## CoF5Tl (space group C2/c, #15)
r²SCAN+U results
atomic volume: 14.4 Å3/atom

## ErMo3 (space group Fm-3m, #225)
DFT (r2SCAN) results
atomic volume: 17.3 Å3/atom

## BaBi2OSe4Sr (space group P2_1/m, #11)
DFT (r2SCAN) results
atomic volume: 30.3 Å3/atom

## AlMnRuV (space group F-43m, #216)
DFT (r2SCAN) results
atomic volume: 12.9 Å3/atom

## HfTi3O5 (space group P-1)
r²SCAN+U results
atomic volume: 11.9 Å3/atom

## Fe2NiO4 (space group C2/m, #12)
r²SCAN+U results
atomic volume: 10.4 Å3/atom

## O3Tc (space group Pnma, #62)
DFT (r2SCAN) results
atomic volume: 12.6 Å3/atom

## In2B (space group P21/m)
DFT-PBEsol results
atomic volume: 19.9 Å3/atom

## BaO4Ti2 (space group Cm, #8)
r²SCAN+U results
atomic volume: 12.9 Å3/atom

## As4Br2O12Sr3 (space group R-3, #148)
r²SCAN+rVV10 results
atomic volume: 15.4 Å3/atom

## Cu4WO5 (space group I-4)
DFT (r2SCAN) results
atomic volume: 14.1 Å3/atom

## F3Fe (space group Pmma, #51)
r²SCAN+U results
atomic volume: 12.7 Å3/atom
experiment: F3Fe (R-3c): volume = 12.98 Å³/atom (diffraction)

## As2Br2MgSn3 (space group R3m, #160)
r²SCAN+rVV10 results
atomic volume: 26.7 Å3/atom

## B2O2S (space group I4_1, #80)
DFT (r2SCAN) results
atomic volume: 18.1 Å3/atom

## Au3P3V2 (space group P-62m, #189)
r²SCAN+rVV10 results
atomic volume: 15.6 Å3/atom

## BaIrTe3 (space group P21/c)
DFT (r2SCAN) results
atomic volume: 33.9 Å3/atom